Crystal	Space group	Case	experiment	Method	Remark	Result
ZrPCl	P3m1	-	-	LDA	-	hole effective mass (harmonic mean over directions) 1.106 m_0; Hill shear modulus 22.32 GPa; VRH Young's modulus 54.94 GPa; elastic tensor component C11 112.6 GPa; elastic tensor component C12 23.35 GPa
Hf2TiCN2	Imm2	lattice fixed to that of Hf2ZrCN2	-	LAK	-	electronic DOS in a window of about ±0.2 eV centered on the Fermi energy 0.330 states/eV per atom
Ga2PAs	P-4m2	lattice fixed to that of Al2PAs	-	GFN1-xTB (tight binding)	-	Hill shear modulus 37.08 GPa; VRH Young's modulus 98.06 GPa; elastic tensor component C11 149.8 GPa; elastic tensor component C12 50.77 GPa; elastic tensor component C13 75.72 GPa; elastic tensor component C33 124.2 GPa
Ruddlesden–Popper KLaTiO4	-	-	-	PBEsol	-	enthalpy of formation -3.07 eV atom⁻¹
NaIn2	I4/mmm	-	-	PBEsol	-	compression modulus 29 GPa
TaHfC2	P4/mmm	on the lattice of TaNbC2	-	PBEsol	-	electronic DOS in a window of about ±0.2 eV centered on the Fermi energy 0.258 states/eV per atom; average Fermi velocity 8.173 10⁵ m/s
Ti2SiGe	Pmmm	-0.5% biaxial strain in the (001) plane	-	PBEsol	-	electronic DOS in a window of about ±0.2 eV centered on the Fermi energy 0.622 states/eV per atom
CsKHCl	P4mm	ε = +2.4% along [001], all other strain components zero	-	HSE06@PBE	-	calculated electronic band gap 3.94 eV
As2AlB3N6	P3m1	-	-	PBE+D3(BJ)	-	lattice parameter a 2.670 Å; lattice parameter c 21.12 Å; theoretical density 3.735 g cm⁻³; average nearest-neighbor distance ⟨dNN⟩ 1.717 Å
InAl3As4	P-43m	+1.5% [001] uniaxial strain	-	PBE	-	electron effective mass 0.08 m_0
Hf2ZrSe6	P-31m	at 3 GPa	-	HSE06	-	calculated lowest direct band-gap energy E_dir 1.715 eV
PbTiO3	Amm2	-	-	GLLB-SC	-	electron effective mass 1.04 m_0
CuCo7	P4/mmm	-1.5% equibiaxial strain in (001), other strain components zero	-	PBE	-	electronic DOS in a window of about ±0.2 eV centered on the Fermi energy 1.109 states/eV per atom; spin polarization near EF -72.31 %; highest spin moment of any atom 1.636 Bohr magnetons; mean biaxial stress (tension positive) -6.893 GPa
SnHfSiO6	P2	-	-	LDA	-	lattice parameter a 5.559 Å; unit cell dimension b 6.280 Å; lattice parameter c 5.665 Å; theoretical density 3.962 g cm⁻³; average nearest-neighbor distance ⟨dNN⟩ 1.750 Å; β angle of the conventional unit cell 116.8 degrees
Li4AgCuSb2	R3m	-	-	PBE	-	enthalpy of formation -0.44 eV atom⁻¹
In4As3P	P-43m	-	-	PET-OMat-S (machine-learned potential)	without LO-TO splitting	highest phonon wavenumber at q = 0 (without LO–TO splitting) 278 cm^-1
Li2S (lithium sulfide)	Fm-3m	lattice fixed to that of Li2Se	-	PBE	-	electron effective mass 0.44 m_0
Cd3Hg3S4Se2	Cm	-0.8% [100] uniaxial strain	-	PBEsol	-	d_max from Se to its first coordination shell 2.652 Å; average transverse strain 0.294 %
wurtzite silicon carbide	-	at 10 GPa	SiC (P63mc) at ambient pressure: volume 10.34 Å³/atom (diffraction)	PBE	-	volume 10.1 Å3/atom
alpha-titanium	-	-	-	PET-OMAD-S (machine-learned potential)	without LO-TO splitting	highest phonon wavenumber at q = 0 (without LO–TO splitting) 225 cm^-1
wurtzite aluminum arsenide	P63mc	lattice fixed to that of GaAs	-	GFN1-xTB (tight binding)	-	minimum optical phonon frequency ω_min at the Γ point (imaginary modes negative) 55.59 cm^-1
Mg3CdZn2O6	Cm	ε = +3% along [010], all other strain components zero	-	PBEsol	-	average nearest-neighbor distance ⟨dNN⟩ 2.002 Å; smallest first-neighbour distance of zinc 1.975 Å; d_max from Zn to its first coordination shell 2.028 Å
PdPt2NiSi4	Pm	-	-	r2SCAN	-	enthalpy of formation -0.59 eV atom⁻¹
AlSe (aluminum monoselenide)	-	sheet	-	PBEsol	-	ionization potential (IP) 5.14 eV
WAl5	P6322	-	-	PBEsol	-	electronic DOS in a window of about ±0.4 eV centered on the Fermi energy 0.178 states/eV per atom
GaAlP2	R3m	-	-	PET-OMat-S (machine-learned potential)	-	Hill shear modulus 48.60 GPa; VRH Young's modulus 120.8 GPa; elastic tensor component C11 151.8 GPa; elastic tensor component C12 46.36 GPa; elastic tensor component C13 37.08 GPa; elastic tensor component C33 160.8 GPa
alpha-MnTe	P63/mmc	+2.4% biaxial strain in the (0001) plane	unstrained MnTe (P63/mmc): volume 25.25 Å³/atom (diffraction)	PBE	-	volume 24.1 Å3/atom
α-germanium telluride	-	+1.2% [0001] uniaxial strain	unstrained GeTe (Fm-3m): volume 26.81 Å³/atom (diffraction)	RPBE	-	volume 29.6 Å3/atom
HfSi5Ge6	Cm	-	-	SevenNet-l3i5 (machine-learned potential)	-	compression modulus 66 GPa
MgSiP2	Pna21	-	-	PBEsol	-	enthalpy of formation -0.41 eV atom⁻¹
MgSiN2	R3m	-	MgSiN2 (Pna21): smallest direct gap 6.35 eV (film, optical transmittance)	HSE06@PBE	-	calculated lowest direct band-gap energy E_dir 3.015 eV
CdZnS2	P-4m2	-1.5% [100] uniaxial strain	-	Stillinger-Weber (force field)	-	elastic strain energy 1.715 meV atom⁻¹; axial stress under uniaxial loading (tensile positive) -1.627 GPa